Sr2PdCuAl4 [Amm2, no. 38] was studied in DFT-r2SCAN, where its V/N equals 22.1 A^3/atom. CaYCu2Ga4 [Amm2, no. 38] was studied in DFT-r2SCAN, where its V/N equals 17.7 A^3/atom. Within r2SCAN+rVV10, Na2SrBr2Cl2 [C2/m, no. 12] is found to have a V/N of 28.7 A^3/atom. Within DFT-r2SCAN, Ag3ZnCl6 [Cmc21] is found to have a V/N of 23.5 A^3/atom. Y3Ni2Sn3 [Cmcm, no. 63] was studied in DFT-r2SCAN, where its V/N equals 22.1 A^3/atom. SrIrSi3 [I4mm, no. 107] was studied in DFT-r2SCAN, where its V/N equals 18.2 A^3/atom. Within DFT-r2SCAN, K3MnO3Se [R3c, no. 161] is found to have a V/N of 21.9 A^3/atom. LaCo6Ge4 [P-6m2] was studied in DFT-r2SCAN, where its V/N equals 13.9 A^3/atom. Within r2SCAN+rVV10, GeNb2Te4 [P21/c, no. 14] is found to have a V/N of 26.4 A^3/atom. Within DFT-r2SCAN, Ni3IrPt4 [I4/mmm, no. 139] is found to have a V/N of 13.5 A^3/atom. Fe4Pd4Pt [I4/mmm, no. 139] was studied in DFT-r2SCAN, where its V/N equals 13.9 A^3/atom. Within DFT-r2SCAN, LiCe3S4 [Pm-3m, no. 221] is found to have a V/N of 23.8 A^3/atom. Ba4YCu3O9 [Pm-3n, no. 223] was studied in DFT-r2SCAN, where its V/N equals 15.4 A^3/atom. Experimentally, Ba4YCu3O9 (Pm-3n) has a volume of 15.44 Å³/atom (diffraction). Sr4N2ClF [R-3m, no. 166] was studied in DFT-r2SCAN, where its V/N equals 20.9 A^3/atom. Hf2Te3S [C2/m] was studied in r2SCAN+rVV10, where its V/N equals 30.4 A^3/atom. TmMn6Sn6 [P6/mmm, no. 191] was studied in DFT-r2SCAN, where its V/N equals 19.1 A^3/atom.